Simulation summary

When trigonal GaAl2P2As [No. 156] ((0001) plane strained biaxially by +2%) is calculated with PBEsol, the volume is 21.8 Å³ per atom.
We ran WC on tetragonal TiSe2 [No. 141] and found that its volume is 21.3 Å³ per atom. Experimentally, TiSe2 (P-3m1) has a volume of 21.80 Å³/atom (diffraction).
When fluorite-type LuH2 [No. 225] ((001) plane strained biaxially by +2.25%) is calculated with LDA, the volume is 10.2 Å³ per atom. Experiment gives unstrained LuH2 (Fm-3m) a volume of 10.62 Å³/atom (diffraction).
When orthorhombic BaSrAl8 [No. 65] is calculated with LDA, the volume is 21.7 Å³ per atom.
When hexagonal SiSn [No. 187] is calculated with LDA, the volume is 25.8 Å³ per atom.
When NiB [Cmcm] (at 3 GPa) is calculated with PET-OMat-S (machine-learned potential), the volume is 7.9 Å³ per atom. Experiment gives NiB (Cmcm) at ambient pressure a volume of 8.02 Å³/atom (diffraction).
We ran PBEsol+D3(BJ) on cubic K8Te3Se [No. 221] and found that its volume is 39.4 Å³ per atom.
When half-Heusler NbRuSb [No. 216] is calculated with TPSS, the volume is 19.6 Å³ per atom.
We ran r2SCAN+SOC on ZnTe and found that its volume is 28.6 Å³ per atom. Measurements on it find a volume of 28.22 Å³/atom (diffraction).
We ran r2SCAN on orthorhombic WMoNSi [No. 25] and found that its volume is 12.8 Å³ per atom.
We ran r2SCAN on rock salt CaTe ((001) plane strained biaxially by +2%) and found that its volume is 33.7 Å³ per atom. Measurements on unstrained CaTe (Fm-3m) find a volume of 31.93 Å³/atom (diffraction).
When A15 V3Sb is calculated with PET-OMat-S (machine-learned potential), the volume is 15.0 Å³ per atom. In experiments on it, the volume is 15.07 Å³/atom (diffraction).